Calculated properties

Compound, Symmetry, Case, Functional, Remark, Result, experiment
K2LiVS4, Fddd, -2% biaxial strain in the (001) plane, LDA, -, m_h* (harmonic average over directions) 1.418 mₑ; strain energy 2.912 meV per atom; mean in-plane stress (negative in compression) -1.063 GPa, -
rhombohedral ZnPbSSe, "R3m, no. 160", -, PET-MAD-S 1.6 (machine-learned potential), without LO-TO splitting, top zone-centre optical mode 298 cm⁻¹, -
trigonal Al3AsSb2, "P3m1, no. 156", -3% biaxial strain in the (10-10) plane, GW (G0W0 from PBE), -, computed minimum vertical band gap 0.939 eV, -
hexagonal AgLi2, "P6/mmm, no. 191", -, r2SCAN, -, lowest ω_opt(Γ) (< 0 if imaginary) -89.05 cm⁻¹, -
trigonal Na2PF, "P3, no. 143", +1.5% uniaxial strain along [0001], PBEsol, -, a-axis lattice constant 6.507 Å; c 6.113 Å; mass per unit volume 2.132 g/cm^3; mean nearest-neighbour distance 2.186 Å; shortest P–neighbor distance in the first coordination shell 1.901 Å; longest P–X distance (X = first-shell neighbor) 2.078 Å, -
wurtzite gallium phosphide, -, on the lattice of AlP, PET-MAD-S 1.6 (machine-learned potential), -, bulk modulus 74 GPa, "unstrained GaP (zincblende, F-43m): bulk modulus = 88.7 GPa"
trigonal ZnHgSeTe, "P3m1, no. 156", on the lattice of CdZnSeTe, WC, without LO-TO splitting, top zone-centre optical mode 220 cm⁻¹, -
MgAuGa, P-62m, -, PBEsol, -, cell volume per atom 17 Å3/atom, "volume = 17.62 Å³/atom (296 K, diffraction)"
orthorhombic Au3Mn, "Cmmm, no. 65", -, TPSS, not the ground state; doubtful: it includes the strain energy of another functional's geometry, formation enthalpy 0.0 eV/atom, -
monoclinic Mn5CdTe6, "C2/m, no. 12", -, LAK, -, net magnetization 1.9 μ_B/atom, -
α-tin, "Fd-3m, no. 227", -, PBE+D3(BJ), -, density of states within about 0.2 eV of the Fermi energy 0.063 states/eV per atom, -
trigonal Co8TiNb2Ta, "P3m1, no. 156", -, r2SCAN, doubtful, density of states within about 0.4 eV of the Fermi energy 1.274 states/eV per atom; DOS spin polarization near E_F -17.98 %; largest local spin magnetic moment μ_spin 1.657 μ_B, -
Nb4InC3, P63/mmc, +1.6% uniaxial strain along [0001], vdW-DF2, -, density of states within about 0.4 eV of the Fermi energy 0.274 states/eV per atom, -
trigonal ZnGeN2 (zinc germanium nitride), "P3m1, no. 156", +0.8% uniaxial strain along [11-20], PBE, without LO-TO splitting, top zone-centre optical mode 739 cm⁻¹, "unstrained ZnGeN2 (Pna21): highest zone-centre phonon = 785.9 cm⁻¹ (single crystal, polarized micro-Raman)"
rhombohedral V2MnCuO6, "R3, no. 146", -, PBE+U, -, cell volume per atom 11 Å3/atom, -
Sn2Ti2S7Se, -, 2D slab, PBEsol, -, a-axis lattice constant 6.265 Å; b lattice parameter 6.974 Å; mean nearest-neighbour distance 2.457 Å; vertical distance between the top and bottom atoms 3.030 Å; shortest Ti–neighbor distance in the first coordination shell 2.375 Å; longest Ti–X distance (X = first-shell neighbor) 2.630 Å, -
trigonal V2Nb3Ta3N8, "P3m1, no. 156", -2% uniaxial strain along [11-20], PBEsol, -, cell volume per atom 10 Å3/atom, -
tetragonal TiZrBa2O6, "P4/mmm, no. 123", +1% biaxial strain in the (001) plane, rigid-ion Morse (force field), -, strain energy 2.774 meV per atom; mean in-plane stress (negative in compression) 3.165 GPa, -
CaNi4O8, R-3m, -, LDA, -, net magnetization 0.1 μ_B/atom, -
Mo2TiS6, -, 2D slab, PW91, -, density of states within about 0.2 eV of the Fermi energy 0.263 states/eV per atom, -
Ga2SeS, -, "2D slab, +0.5% biaxial strain in its plane", PBE, doubtful, electron affinity χ 4.2 eV, -
Hf4ZnSi, I422, -, PBE, -, computed band gap 0.0 eV, -
α-gallium oxide, -, +2% uniaxial strain along [0001], LDA, -, electron effective mass m* 0.23 mₑ, "Ga2O3 (alpha (corundum, rhombohedral), R-3c): electron mass = 0.297 m_e (film, in the basal plane, infrared ellipsometry)"
monoclinic RbOH (rubidium hydroxide), "P21/m, no. 11", -, PBE, -, cell volume per atom 18 Å3/atom, -